Simulation summary

Ti<sub>3</sub>Ni<sub>4</sub> in I4/mmm, #139
functional: r2SCAN
DOS near E<sub>F</sub> (about ±0.2 eV): 0.992 states/eV per atom

hexagonal La2O3 in P-3m1
functional: PBEsol
mean atomic volume: 15.9 Å3/atom
lab value: La2O3 (Ia-3): volume 18.62 Å³/atom (diffraction)

MnNb<sub>2</sub>S<sub>4</sub>Se<sub>2</sub> in P3m1, #156, NM calculation
functional: LDA
DOS near E<sub>F</sub> (about ±0.4 eV): 0.778 states/eV per atom

Sr<sub>2</sub>Sn<sub>3</sub>O<sub>8</sub> in C2/m, #12
functional: MACE-MPA-0 (machine-learned potential)
formation energy per atom: -2.28 eV atom⁻¹

HfZr2TiO8 in C222
functional: MACE-MPA-0 (machine-learned potential)
mean atomic volume: 14.0 Å3/atom

PdPtB in Cm, #8
functional: PET-MAD-S 1.6 (machine-learned potential)
compression modulus: 181 GPa

MgRuIn in Amm2, #38
functional: PET-MAD-S 1.6 (machine-learned potential)
formation energy per atom: -0.10 eV atom⁻¹

RbBrCl<sub>2</sub> in R-3m, #166, ε<sub>biax</sub> = -2% in the (0001) plane
functional: rMGGAC
calculated smallest direct gap: 3.410 eV